| formula | space group | system | experiment | method | remark | ionization potential (IP) [eV] |
|---|---|---|---|---|---|---|
| TlGaSe2 | I4/mcm | (100) surface, 11.7 Å film | - | r2SCAN | - | 5.7 |
| zinc-blende CdTe | F-43m | (110) surface, 4.7 Å film | ionisation energy 5.78 eV ((110) face) | RPBE+D3 | - | 5.3 |
| BP | P6_3/mmc | isolated sheet, 2 ML | - | LDA | - | 5.4 |
| In2PAs | R3m | (11-20) surface, 6.4 Å film | - | r2SCAN | - | 5.3 |
| PbCdSSe | P3m1 | (11-20) surface, slab thickness = 8.1 Å | - | HSE06@PBE | - | 5.9 |
| InGa2Al2As5 | Cm | (010) surface, 8.2 Å film | - | HSE06 | - | 5.6 |
| TiO2 | Pnma | (010) surface, slab thickness = 7.5 Å | TiO2 (anatase, I41/amd): ionisation energy 7.3 eV (valence band maximum relative to vacuum) | PBEsol | - | 7.8 |
| MgCd2S2Se | P3m1 | (11-20) surface, 6.3 Å film | - | HSE06@PBE | - | 6.6 |
| HfTiO4 | P2/c | (001) surface, slab thickness = 10.1 Å | - | PBEsol | - | 6.1 |
| GeCrTe3 | - | sheet | - | PBE | - | 4.8 |
| CdSb-type ZnSb | - | (010) surface, slab thickness = 11.7 Å | - | LDA | - | 4.5 |
| TlTaS3 | Pnma | (010) surface, slab thickness = 3.5 Å | - | PBEsol | - | 6.4 |
| Sn2PtS3Se3 | Cm | sheet, 2 layers | - | rVV10 | doubtful | 5.8 |
| In3PAs2 | Imm2 | (010) surface, 19.2 Å film | - | HSE06 | - | 5.3 |
| Hg2AsI | R3m | (11-20) surface, 4.5 Å film | - | PBEsol | - | 5.6 |
| In4Se3S | Pmn2_1 | isolated sheet, 1-layer slab | - | PBE+D3(BJ) | doubtful | 6.1 |
| tetragonal BiOI | P4/nmm | isolated sheet, 1-layer slab | - | r2SCAN+D3(BJ) | - | 6.6 |
| BaNCSCl | P21/m | (010) surface, 4.6 Å film | - | r2SCAN | - | 6.7 |
| Sb4S3Se3 | Pmc2_1 | isolated sheet, 2 ML | - | revPBE+D3 | doubtful | 4.8 |
| GaIn3As4 | R3m | (11-20) surface, slab thickness = 10.8 Å | - | PBE | - | 4.9 |
| NaLaTe2 | R-3m | (10-10) surface, 5.3 Å film | - | vdW-DF-C09 | - | 4.4 |
| BeZnO2 | I-42d | (110) surface, slab thickness = 4.6 Å | - | HSE06@PBE | - | 7.7 |
| AlGaSeS | - | isolated sheet | - | PBE | doubtful | 6.0 |
| AgBiAsI | P3m1 | (11-20) surface, 4.3 Å film | - | WC | - | 4.9 |
| B2NAs | C2/m | (010) surface, slab thickness = 5.3 Å | - | PBE | - | 5.2 |
| Cd4SSeTe2 | Cm | (010) surface, slab thickness = 4.4 Å | - | PBE | - | 5.6 |
| GaAl2PAs2 | I-4m2 | (100) surface, 6.0 Å film | - | PBE | - | 5.3 |
| wurtzite AlSb | - | (11-20) surface, slab thickness = 13.0 Å | AlSb (phase not stated): ionisation energy 5.22 eV (photothreshold) | PBEsol | - | 4.9 |
| CoSbS | P213 | (001) surface, 11.7 Å film | - | revPBE | - | 4.4 |
| Pb2OFCl | Cmme | (110) surface, slab thickness = 10.6 Å | - | PBE | - | 5.6 |
| SnSi2Ge3 | Imm2 | (010) surface, 18.2 Å film, hydrogen-capped | - | HSE06 | - | 4.4 |
| PbFCl-type SrFI | - | isolated sheet, 1-layer slab | - | PBE+D3 | - | 6.7 |